DFT results

triclinic PdSi₄O₉N₂ (P1̄) by r2SCAN+rVV10 => net magnetic moment μ 0.00 μ_B/atom
cubic Cs₂Pd (Fm3̄m) by PBEsol => net magnetic moment μ 0.00 μ_B/atom
Mg3CdPo4 (P-3m1) by r2SCAN+rVV10 => net magnetic moment μ 0.00 μ_B/atom
Mg2Nb3AlB12 (P6/mmm) by r2SCAN => net magnetic moment μ 0.00 μ_B/atom
rhombohedral Au₃Si₄P₄H (R3m) by r2SCAN => net magnetic moment μ 0.00 μ_B/atom
monoclinic Li₅AgIn₄Al₂Te₁₂ (C2) by r2SCAN => net magnetic moment μ 0.00 μ_B/atom
O1-CoO₂ (P3̄m1) by r2SCAN (remark: the magnetic order is undecided) => net magnetic moment μ 0.00 μ_B/atom
tetragonal CuHg₂GaTe₄ (I4̄2m) by r2SCAN+rVV10 => net magnetic moment μ 0.00 μ_B/atom
BiMg2O4 (Fd-3m) by r2SCAN => net magnetic moment μ 0.00 μ_B/atom
CaMg2P2 (P-3m1) by r2SCANh => net magnetic moment μ 0.00 μ_B/atom
monoclinic BaHfSe₃ (P2₁/c) by r2SCAN => net magnetic moment μ 0.00 μ_B/atom
A15 W₃Si by r2SCAN => net magnetic moment μ 0.00 μ_B/atom
rhombohedral AgCuO₂ (R3̄m) by r2SCAN+U => net magnetic moment μ 0.00 μ_B/atom
rhombohedral NiMnAl₂O₆ (R3) by r2SCAN+U => net magnetic moment μ 0.10 μ_B/atom
IrSbSe (Pmn21) by r2SCAN => net magnetic moment μ 0.00 μ_B/atom
rhombohedral SrMg₂Mo₃O₁₂ (R3̄c) by r2SCAN => net magnetic moment μ 0.00 μ_B/atom
rhombohedral KOsO₃ (R3̄) by r2SCAN+rVV10 => net magnetic moment μ 0.00 μ_B/atom
tetragonal ZnGa₂HfN₄ (I4̄2m) by HSE06 => net magnetic moment μ 0.00 μ_B/atom
monoclinic K₂AgAuS₂ (C2/m) by r2SCANh => net magnetic moment μ 0.00 μ_B/atom
monoclinic Ca₂Mo₂C₃ (C2/m) by PBEsol => net magnetic moment μ 0.00 μ_B/atom
alpha-CoV₂O₆ by r2SCAN+U => net magnetic moment μ 0.00 μ_B/atom; vs experiment: saturation moment per atom = 0.5 μB (powder, in a saturating field, 2 K, SQUID-VSM)
rutile RhO₂ by r2SCAN (remark: the magnetic order is undecided) => net magnetic moment μ 0.24 μ_B/atom
Ni2Zr3S6 (R3c) by r2SCAN+rVV10 => net magnetic moment μ 0.00 μ_B/atom
rhombohedral Fe₄RuSi₅ (R3̄m) by r2SCAN => net magnetic moment μ 0.00 μ_B/atom
tetragonal CuNi₃O₄ (I4/mcm) by r2SCAN+U+rVV10 => net magnetic moment μ 0.00 μ_B/atom
GaAl3O6 (P-1) by r2SCAN => net magnetic moment μ 0.00 μ_B/atom
tetragonal CaRh₂O₄ (P4₁22) by r2SCAN => net magnetic moment μ 0.00 μ_B/atom
rhombohedral Mg₄FeS₅ (R3̄m) by r2SCAN => net magnetic moment μ 0.00 μ_B/atom
DyNiCuSi2 (P4/nmm) by r2SCAN (remark: 4f moments left out) => net magnetic moment μ 0.00 μ_B/atom
La3CoO (Pnma) by r2SCAN => net magnetic moment μ 0.00 μ_B/atom
CuSiO3 (Pmma) by r2SCAN+U => net magnetic moment μ 0.00 μ_B/atom
tetragonal Na₂Li₁₀Sn₃Sb (P4/mmm) by r2SCAN => net magnetic moment μ 0.00 μ_B/atom